Calculated properties

CuInAsCl (space group I212121), +2% biaxial strain in the (100) plane; GGA-PBEsol (remark: doubtful); DOS within ~0.2 eV of EF: 0.025 states/eV per atom
MnTe (space group P63/mmc), -1.2% biaxial strain in the (0001) plane; LDA; unit-cell parameter a: 3.909 Å; c-axis length: 5.138 Å; crystal density: 8.915 g/cm^3; average nearest-neighbour interatomic distance: 2.583 Å; shortest center-to-vertex distance in the Mn coordination polyhedron: 2.569 Å; longest Mn bond length in the first coordination shell: 2.597 Å; vs experiment: unstrained MnTe (hexagonal, P63/mmc): density 6 g/cm³ (298 K)
cubic LaFeO3 (space group Pm-3m), at 6 GPa; LAK (remark: doubtful); volume per atom: 12 Å3/atom; vs experiment: LaFeO3 (Pnma) at ambient pressure: volume 12.10 Å³/atom (50 K, diffraction)
Ti2Nb2CoRu3 (space group Fmmm), -2.25% (100) biaxial strain, out-of-plane dimension fixed; GGA-PBEsol; average nearest-neighbour interatomic distance: 2.613 Å; shortest center-to-vertex distance in the Nb coordination polyhedron: 2.613 Å; longest Nb bond length in the first coordination shell: 2.628 Å
CdI2-type hafnium diselenide, +1.5% (0001) biaxial strain; r2SCAN+rVV10; calculated direct band gap: 1.676 eV; vs experiment: unstrained HfSe2 (1T, P-3m1): smallest direct gap 2.02 eV (reflectivity)
cubic Li3Bi (space group Fm-3m); GGA-PBEsol; formation energy from the elements: -0.6 eV per atom; vs experiment: formation enthalpy -234 kJ/mol
TaW4Mo3 (space group Cmmm); WC; DOS within ~0.2 eV of EF: 0.465 states/eV per atom
titanium orthosilicate (space group I41md); SevenNet-l3i5 (machine-learned potential) (remark: without LO-TO splitting); highest phonon wavenumber at q = 0 (without LO–TO splitting): 841 cm⁻¹
HfSSe (space group P3m1); GW (G0W0@PBE); calculated band gap: 1.4 eV
B20 iron monosilicide, uniaxial strain ε = -1.5% along [111]; SevenNet-0 (machine-learned potential) (remark: without LO-TO splitting); highest phonon wavenumber at q = 0 (without LO–TO splitting): 410 cm⁻¹; vs experiment: unstrained FeSi (cubic B20, P213): highest zone-centre phonon 454 cm⁻¹ (single crystal, 4 K, far-infrared reflectivity)
LaYSc2O6 (space group P4/mmm); GGA-PBE; volume per atom: 13 Å3/atom
SnGeBi2Sb2Te8 (space group P2); GGA-PBE; formation energy from the elements: -0.1 eV per atom